{"compound": "As2 In4 N1 P1", "space_group": "P-42m", "method": "r2SCAN", "remark": "doubtful", "density of states within about 0.2 eV of the Fermi energy [states/eV per atom]": 0.039}
{"compound": "Hf2 O9 Sn1 Sr3", "space_group": "P4/mmm", "method": "SCAN", "reciprocal of the direction-averaged inverse hole effective mass [m_0]": 1.341}
{"compound": "ordered IrPdGe0.5Si1.5", "space_group": "Pm", "method": "PBEsol", "density of states within about 0.2 eV of the Fermi energy [states/eV per atom]": 0.234}
{"compound": "Ge1 Si4 Sn1", "space_group": "Imm2", "method": "PBEsol", "E_form [eV atom⁻¹]": 0.09}
{"compound": "Mg2 Pt1 Zn1", "space_group": "P4/mmm", "method": "PBE", "remark": "doubtful", "average Fermi velocity [10⁵ m/s]": 9.520}
{"compound": "B2 NiMn", "space_group": "Pm-3m", "system": "uniaxially strained by -1.5% along [111]", "method": "PBEsol", "atomic volume [A^3/atom]": 11.8, "observed": "unstrained NiMn (Pm-3m): volume 13.23 Å³/atom (diffraction)"}
{"compound": "ordered Zr0.75Ti0.25S2", "space_group": "Pmm2", "method": "PBEsol", "remark": "doubtful: it includes the strain energy of another functional's geometry", "E_form [eV atom⁻¹]": -1.29}
{"compound": "PbMgSSe", "space_group": "Pm", "method": "HSEsol", "calculated smallest valence-to-conduction band gap at the same k-point [eV]": 0.532}